Calculated properties

With r2SCAN+rVV10, we obtain for trigonal Li4Ho3ScTe8 (P3m1) a heat of formation of -1.4 eV per atom.
Calculations on orthorhombic Y5Ni2Au3Pb5 (Imm2) with r2SCAN yield a heat of formation of -0.7 eV per atom.
Calculations on tetragonal YRuSi (P4/nmm) with r2SCAN yield a heat of formation of -0.9 eV per atom.
Calculations on K2Ni(CN)4 (P21/c) with r2SCANh yield a heat of formation of -0.2 eV per atom.
With r2SCAN+U+rVV10, we obtain for triclinic Ca2Mo3O8 (P-1) a heat of formation of -2.5 eV per atom.
With r2SCAN, we obtain for B2 NiGa (Pm-3m) a heat of formation of -0.4 eV per atom. In the lab, it shows a formation enthalpy of -89.7 kJ/mol (give or take 0.02, by high-temperature direct synthesis calorimetry).
Calculations on HgZnSbI (Pmma) with HSE06+D3 yield a heat of formation of -0.2 eV per atom.
Calculations on trigonal Ti27N28 (P-3m1) with r2SCAN yield a heat of formation of -1.9 eV per atom.